In the lab, ZnGeAs2 (I-42d) shows a = 5.67, c = 11.15 Å. We ran DFT-PBEsol on chalcopyrite ZnGeAs2 and found that its cell length a is 5.654 Å and its lattice parameter c is 11.186 Å.
In experiments on YTaO4 (P2/c), a = 5.11, c = 5.292 Å (XRD, on the paper's own axes). When M'-YTaO4 is calculated with MS2, the cell length a is 5.111 Å, the unit cell dimension b is 5.457 Å, the lattice parameter c is 5.296 Å and the β is 96.69 °.
As measured, CsO2 (I4/mmm) has a = 4.459, c = 7.332 Å (290 K, time-of-flight neutron powder diffraction). We ran r²SCAN+D3 on tetragonal CsO2 and found that its cell length a is 4.381 Å and its lattice parameter c is 7.385 Å.
As measured, LiOH (P4/nmm) has a = 3.56 Å (PbO type). When LiOH (space group P4/nmm) is calculated with DFT-PBEsol, the cell length a is 3.518 Å and the lattice parameter c is 4.285 Å.
When LiYbW2O8 (space group P2/c) is calculated with PBE+U, the cell length a is 5.013 Å, the unit cell dimension b is 5.988 Å, the lattice parameter c is 10.978 Å and the β is 114.84 °.
We ran B3LYP on P2Se5 (space group P2_1/c) (remark: it relaxed far from the starting structure) and found that its cell length a is 9.764 Å, its unit cell dimension b is 37.449 Å, its lattice parameter c is 8.264 Å and its β is 131.23 °.
When MgIn2S4 (space group Imma) is calculated with r²SCAN+rVV10, the cell length a is 7.637 Å, the unit cell dimension b is 7.549 Å and the lattice parameter c is 10.694 Å.
In the lab, PdSe (P42/mbc) shows a = 11.565, c = 6.998 Å (153 K, diffraction). When PdSe (space group P4_2/mbc) is calculated with r²SCAN-L, the cell length a is 11.767 Å and the lattice parameter c is 7.105 Å.
When CsSnCl3 (Pm-3m) is measured, a = 5.504 Å (diffraction). When cubic CsSnCl3 (space group Pm-3m) is calculated with BEEF-vdW, the cell length a is 5.686 Å.
When K4Ge(P2S6)2 (space group C2/c) is calculated with DFT-PBEsol, the cell length a is 12.007 Å, the unit cell dimension b is 7.870 Å, the lattice parameter c is 23.163 Å and the β is 99.94 °.
Experiment gives Y3Ga5O12 (Ia-3d) a = 12.273 Å. When Y3Ga5O12 (space group Ia-3d) is calculated with revPBE+D3, the cell length a is 12.340 Å.
Measurements on SnCl2 (Pnma) find a = 7.793, b = 4.43, c = 9.207 Å (diffraction, on the paper's own axes). We ran r²SCAN0 on PbCl2-type SnCl2 and found that its cell length a is 8.108 Å, its unit cell dimension b is 4.270 Å and its lattice parameter c is 9.760 Å.
In the lab, GdC2 (I4/mmm) shows a = 3.718, c = 6.275 Å (diffraction). When alpha-GdC2 is calculated with rev-vdW-DF2, the cell length a is 3.707 Å and the lattice parameter c is 6.258 Å.
Measurements on CsAuBr3 (I4/mmm) find a = 7.759, c = 11.308 Å (tetragonal distorted perovskite, powder X-ray diffraction). When mixed-valence perovskite CsAuBr3 is calculated with DFT-PBE, the cell length a is 7.943 Å and the lattice parameter c is 11.798 Å.
We ran r²SCAN+D4 on YAu3 (space group Pmmn) and found that its cell length a is 4.997 Å, its unit cell dimension b is 6.153 Å and its lattice parameter c is 5.099 Å.
When K2EuSiSe5 (space group P2_1/c) is calculated with DFT (LDA), the cell length a is 11.409 Å, the unit cell dimension b is 9.590 Å, the lattice parameter c is 8.573 Å and the β is 90.14 °.
When Ni2MnSn (Fm-3m) is measured, a = 6.053 Å (X-ray diffraction). When Heusler Ni2MnSn (space group Fm-3m) is calculated with DFT-r2SCAN, the cell length a is 6.027 Å.
Measurements on TmAu3 (Pmmn) find a = 5.068, b = 6.03, c = 4.93 Å (diffraction, on the paper's own axes). We ran vdW-DF3-opt2 on TmAu3 (space group Pmmn) and found that its cell length a is 4.963 Å, its unit cell dimension b is 6.046 Å and its lattice parameter c is 5.088 Å.
When Na2Zn3(SeO3)4 (space group C2/c) is calculated with r²SCAN+D3, the cell length a is 11.960 Å, the unit cell dimension b is 6.687 Å, the lattice parameter c is 14.462 Å and the β is 90.50 °.
When K3Ta2AsSe11 (space group Cc) is calculated with optB86b-vdW, the cell length a is 14.869 Å, the unit cell dimension b is 12.897 Å, the lattice parameter c is 9.895 Å and the β is 99.97 °.
Experimentally, BaRuO3 (R-3m) has a = 5.747, c = 21.602 Å (9R). We ran PBE+D3 on 9R-BaRuO3 (space group R-3m) and found that its cell length a is 5.739 Å and its lattice parameter c is 21.692 Å.
In experiments on Ni2VGa (Fm-3m), a = 5.806 Å (diffraction). When Ni2VGa (space group Fm-3m) is calculated with revPBE, the cell length a is 5.839 Å.
We ran revPBE on Sr(OH)2 (space group Pnma) (remark: it relaxed far from the starting structure) and found that its cell length a is 12.996 Å, its unit cell dimension b is 3.929 Å and its lattice parameter c is 5.565 Å.
Measurements on CaMgSi2O6 (C2/c) find a = 9.747, b = 8.932, c = 5.249 Å (powder XRD, on the paper's own axes). We ran PBE+D3 on diopside (CaMgSi2O6) (space group C2/c) and found that its cell length a is 9.784 Å, its unit cell dimension b is 8.915 Å, its lattice parameter c is 5.271 Å and its β is 105.84 °.
Experiment gives Ca5(BO3)3F (Cm) a = 8.129, b = 16.051, c = 3.539 Å (diffraction structure determination, on the paper's own axes). We ran LAK on Ca5(BO3)3F (space group Cm) and found that its cell length a is 8.143 Å, its unit cell dimension b is 16.089 Å, its lattice parameter c is 3.545 Å and its β is 100.76 °.
We ran HSE06+D3 on Gd(NO3)(OH)2 (space group P21) and found that its cell length a is 6.280 Å, its unit cell dimension b is 3.718 Å, its lattice parameter c is 7.651 Å and its β is 96.92 °.
In the lab, Nb3Ir (Pm-3n) shows a = 5.135 Å (experimental value quoted from ICSD 640833). We ran r²SCAN+D4 on Nb3Ir (space group Pm-3n) and found that its cell length a is 5.139 Å.
In the lab, GdFe3(BO3)4 (R32) shows a = 9.52, c = 7.544 Å (trigonal huntite type, single crystal, 293 K, hexagonal setting, single-crystal X-ray diffraction). We ran LAK on GdFe3(BO3)4 (space group R32) and found that its cell length a is 9.610 Å and its lattice parameter c is 7.674 Å.
Measurements on Hf (P63/mmc) find a = 3.2 Å (hexagonal). We ran SCAN on hcp Hf (space group P6_3/mmc) and found that its cell length a is 3.158 Å and its lattice parameter c is 4.979 Å.
Experiment gives TiTe2 (P-3m1) a = 3.782 Å (CdI2 type, X-ray diffraction). When CdI2-type TiTe2 is calculated with BEEF-vdW, the cell length a is 3.801 Å and the lattice parameter c is 6.835 Å.
In experiments on La2O3 (Ia-3), a = 11.4 Å (powder). When cubic La2O3 is calculated with r²SCAN+D4, the cell length a is 11.352 Å.
In the lab, AlO(OH) (Pmn21) shows a = 2.832, b = 4.224, c = 4.713 Å (diffraction, on the paper's own axes). When AlO(OH) (space group Pmn2_1) is calculated with HSEsol, the cell length a is 2.814 Å, the unit cell dimension b is 4.183 Å and the lattice parameter c is 4.674 Å.